| compound | space group | theory | remark | result | experiment |
|---|---|---|---|---|---|
| SnMgSrSe₄ | Fdd2 | DFT (PBEsol) | - | volume per atom 28 A^3/atom | volume 28.47 Å³/atom (293 K, diffraction) |
| GaN | - | PET-OMATPES (a learned potential that was trained on r²SCAN), at its own relaxed structure and not DFT's | - | volume per atom 11 A^3/atom | volume 11.52 Å³/atom (diffraction) |
| A15 AuNb₃ | - | r²SCAN0 | - | magnetic moment 0.4 μ_B/atom | - |
| monazite-type CrSrO₄ | - | HSEsol | - | a-axis lattice constant 6.659 Å; cell length b 7.324 Å; lattice parameter c 8.498 Å; β 126.33 ° | a = 7.065, b = 7.376, c = 6.741 Å (monazite-type, P21/n setting, powder XRD, on the paper's own axes) |
| ReCl₃ | R-3m | MACE-MPA-0 (a learned potential that was trained on PBE), at its own relaxed structure and not DFT's | - | volume per atom 30 A^3/atom | volume 26.13 Å³/atom (diffraction) |
| Ba | Im-3m | rVV10 | - | compression modulus 10 GPa | bulk modulus 9.4 GPa (experimental value quoted from the phonon study of Mizuki et al. 1985) |
| stannite Cu2CdSnSe4 | I-42m | B3LYP | - | enthalpy of formation -0.5 eV atom⁻¹ | - |
| Gd2CuO4 | I4/mmm | revPBE | - | enthalpy of formation -2.5 eV atom⁻¹ | - |
| Cs3Nb2AsSe11 | Cc | r2SCAN meta-GGA | - | cohesive energy E_coh 3.59 eV atom⁻¹ | - |
| NaCl-type NaBr | - | PET-MAD, harmonic, on a structure that the potential relaxed and DFT didn't | - | TO phonon frequency at Γ 139 1/cm | zone-centre TO phonon 137 cm⁻¹ (NaCl type, infrared absorption) |
| CoTa2O6 | P42/mnm | HSEsol | of the electrons alone, at long wavelengths | optical index n 2.20; n_max − n_min 0.0868 | - |
| SiP₂O₇ | Pa-3 | DFT (PBEsol) | - | maximum Gamma-point phonon wavenumber with the LO-TO correction 1327 1/cm | - |
| rock salt VN | Fm-3m | HSE06 hybrid DFT | - | calculated direct band gap 1.39 eV | - |
| zircon-type ScPO₄ | - | r2SCAN meta-GGA | the highest of several in any direction | longitudinal optical phonon frequency at the Γ point 1199 1/cm | - |
| O3-VLiO₂ | - | B3LYP | - | volume per atom 9 A^3/atom | - |
| CuBaTeF | P4/nmm | DFT-LDA | - | volume per atom 21 A^3/atom | - |